With PET-OMat-S (machine-learned potential), we obtain for orthorhombic NiCu2 in Cmcm, orthorhombic a volume of 11.4 Å3/atom.

Calculations on TaWZr2C4 in P2/m with PBEsol yield a volume of 11.5 Å3/atom.

Calculations on TiTaAl2 in Pmmm with PBEsol yield a volume of 16.0 Å3/atom.

Calculations on tetragonal PtLaSi in I41md, tetragonal with r²SCAN yield a volume of 22.2 Å3/atom.

Experimentally, RhLaAs (I41md) has a volume of 21.84 Å³/atom (diffraction). Calculations on hexagonal RhLaAs in P63/mmc, hexagonal with TM yield a volume of 21.5 Å3/atom.

Calculations on tetragonal SnSrP in P4/nmm, tetragonal with MACE-MPA-0 (machine-learned potential) yield a volume of 28.9 Å3/atom.

Experiment gives unstrained CaO (Fm-3m) a volume of 13.94 Å³/atom (298 K, diffraction). Calculations on rock-salt calcium oxide ((111) biaxial strain, ε = -0.8%) with PBEsol yield a volume of 13.4 Å3/atom.

With TM, we obtain for orthorhombic Al2GaScN4 in Cmmm, orthorhombic (under uniaxial strain of -0.75% in the [100] direction) a volume of 9.4 Å3/atom.

Calculations on tetragonal InZrLa2O in P4/mmm, tetragonal with PBEsol yield a volume of 22.8 Å3/atom.

With r²SCAN, we obtain for KAgTiF6 in P312 a volume of 17.2 Å3/atom.

Calculations on Cr2Ga in I4/mmm with PBEsol yield a volume of 12.1 Å3/atom.

Calculations on trigonal Mo2Si in P-3m1, trigonal with SevenNet-l3i5 (machine-learned potential) yield a volume of 14.8 Å3/atom.

With r²SCAN+D3(BJ), we obtain for trigonal Sn3Ti2S7Se3 in P3m1, trigonal (under uniaxial strain of +1.5% in the [11-20] direction) a volume of 22.6 Å3/atom.

Calculations on monoclinic InCdPd10 in C2/m, monoclinic with HSEsol yield a volume of 15.1 Å3/atom.

With SG4, we obtain for ZrTiSi4 in C2/m a volume of 15.0 Å3/atom.

With HSE06, we obtain for tetragonal Co2SrGe2 in I4/mmm, tetragonal a volume of 17.2 Å3/atom.